Simulation summary

## Cd₂AsBr (P3m1), Cd-site Sb (4-fold site), site fraction 1/18
DFT-PBEsol results
mean distance from the doped site to its nearest neighbour: 2.618 Å
change in volume per atom: 0.758 %

## magnesium titanate, (0001)-oriented slab, thickness ~9 Å, Ge replacing the outermost Mg atoms
r2SCAN+rVV10 results
electron affinity: 3.78 eV

## AlBP₂ (R3m)
PET-MAD-S 1.6+D3(BJ) (machine-learned potential) results
highest zone-centre vibration of the computed cell: 716.4 cm⁻¹

## zinc cadmium oxide (Zn₃CdO₄) (P4̄3m)
MACE-MPA-0 (machine-learned potential) results
shear modulus (Hill average): 32.87 GPa
Young's modulus (Hill average): 90.10 GPa
highest zone-centre vibration of the computed cell: 488.6 cm⁻¹
energy of mixing from CdO and ZnO in the F-43m structure: 18.34 meV/atom
Poisson's ratio (Hill average): 0.370
longitudinal speed of sound in a polycrystal: 5.270 km/s

## Ge₃Si₃N₈ (R3), N-site O (next to 3 Si), site fraction 1/16
rSCAN results
remark: doubtful: it includes the strain energy of another functional's geometry
substitution energy: 0.82 eV

## Cd3In (R-3m)
DFT-PBE results
volume: 24.1 Å³ per atom

## scandium indium aluminum nitride (Sc₃InAlN₅) (I4mm), (110) surface, slab thickness = 6.7 Å
DFT-PBE results
electron affinity: 2.64 eV

## cadmium gallium tin oxide (CdGa₂SnO₆) (P3̄m1), neutral Ga vacancy, calculated in a cell of 30 atoms
DFT-PBEsol results
mean outward shift of the defect site's first shell of neighbours: 0.237 Å
largest shift of a host atom: 0.954 Å

## 2H-SnS2 (P-3m1)
revTPSS results
calculated band gap: 1.28 eV
experiment: band gap 2.22 eV (single crystal, n-type, grown by chlorine vapor transport)

## CaHfCu₇Hg₃ intermetallic (Pm)
PET-OMat-S (machine-learned potential) results
shear modulus (Hill average): 29.10 GPa
Young's modulus (Hill average): 78.33 GPa

## TaCo2Ni (R-3m)
DFT-PBEsol results
formation energy: -0.33 eV per atom

## rutile (titanium dioxide), (110) surface, slab thickness = 13.0 Å
r2SCAN+rVV10 results
surface energy: 0.83 J/m²
experiment: TiO2 (rutile, P42/mnm): mean surface energy 2.2 J/m² (anhydrous surface)

## In₃AlPAs₃ (Pm)
DFT-PBEsol results
mean distance from In to its 4 nearest neighbours: 2.602 Å
mean distance from Al to its 4 nearest neighbours: 2.465 Å

## magnesium cadmium zinc oxide (Mg₂CdZnO₄) (R3m), (112̄0) surface, slab thickness = 6.2 Å
DFT-PBE results
electron affinity: 4.05 eV

## SbBiSeTe₂ (R3m), two-dimensional structure, 1 layer thick
PBE+D3(BJ) results
remark: doubtful
electron affinity: 4.34 eV

## Sn₃Ge₂SiN₈ (Pm)
DFT-PBEsol results
remark: doubtful
formation energy: -0.12 eV per atom

## Ti₂NbAl₈ intermetallic (Cm)
PET-OMat-S (machine-learned potential) results
shear modulus (Hill average): 75.68 GPa
Young's modulus (Hill average): 184.9 GPa
highest zone-centre vibration of the computed cell: 341.1 cm⁻¹
energy of mixing from Nb3Al8 and Ti3Al8 in the C2/m structure: -2.397 meV/atom

## cobalt nickel ruthenium silicide (CoNi₂RuSi₈) (P4/mmm)
PET-OMat-S (machine-learned potential) results
shear modulus (Hill average): 48.51 GPa
Young's modulus (Hill average): 132.1 GPa
highest zone-centre vibration of the computed cell: 410.6 cm⁻¹
energy of mixing from Ni3RuSi8 and Co3RuSi8 in the Pm-3m structure: -9.826 meV/atom
Poisson's ratio (Hill average): 0.361

## rubidium sodium tantalum oxide (RbNaTa₄O₁₂) (F4̄3m)
DFT (r2SCAN) results
remark: doubtful: it includes the strain energy of another functional's geometry
energy of mixing from RbTa2O6 and NaTa2O6 in the Fd-3m structure: 0.108 meV/atom

## WN (P63mc), (10-10) surface, 9.9 Å film
DFT (LDA) results
mean distance to the nearest neighbour: 1.969 Å
distance between the film's outermost nuclei: 8.602 Å
shortest distance between two atoms: 1.935 Å

## alpha-quartz GeO2 (P3221)
rigid-ion Morse (force field) results
volume: 16.6 Å³ per atom
experiment: volume 13.54 Å³/atom (298 K, diffraction)

## KNa2AsO4 (I-42m), (100) surface, 14.3 Å film
DFT (LDA) results
ionization energy: 6.24 eV

## scandium oxide (C2/m), O-site F (4-fold site), site fraction 1/18
DFT (LDA) results
remark: doubtful
net spin moment of the cell: 0.000 μB
largest spin moment on one atom: 0.000 μB

## Ge₂SiN₄ (I4̄2d), neutral Ge vacancy, calculated in a cell of 28 atoms
DFT-PBE results
mean outward shift of the defect site's first shell of neighbours: 0.061 Å
largest shift of a host atom: 0.123 Å

## FePt2Ni4 (R-3m), (11-20) surface, 5.3 Å film
EAM (force field) results
surface energy: 2.40 J/m²

## titanium niobium nitride (Ti₅NbN₆) (C2/m), (100) surface, slab thickness = 19.1 Å
DFT-PBEsol results
surface energy: 1.53 J/m²

## AlGa₂PAs₂ (Imm2)
DFT-PBE results
electron effective mass: 0.07 electron masses

## AlInB₂P₄ (R3m), neutral Al vacancy, calculated in a cell of 32 atoms
DFT (r2SCAN) results
mean outward shift of the defect site's first shell of neighbours: -0.220 Å
largest shift of a host atom: 0.293 Å

## scheelite-type zirconium germanate, (001) surface, slab thickness = 5.3 Å
DFT (r2SCAN) results
mean distance to the nearest neighbour: 1.832 Å
distance between the film's outermost nuclei: 4.380 Å
shortest distance between two atoms: 1.781 Å

## Ti₂SiGe (C2/m), (010) surface, slab thickness = 9.1 Å
DFT (LDA) results
calculated band gap: 0.00 eV

## Ti₆BSi₂ (P6̄2m)
DFT-PBE results
density of states within about 0.4 eV of the Fermi level: 0.696 states/eV per atom

## InAl3Sb4 (Pmm2)
MACE-MPA-0 (machine-learned potential) results
shear modulus (Hill average): 22.48 GPa
Young's modulus (Hill average): 58.44 GPa
Poisson's ratio (Hill average): 0.300
Vickers hardness (empirical estimate): 3.395 GPa
longitudinal speed of sound in a polycrystal: 4.166 km/s
transverse speed of sound in a polycrystal: 2.228 km/s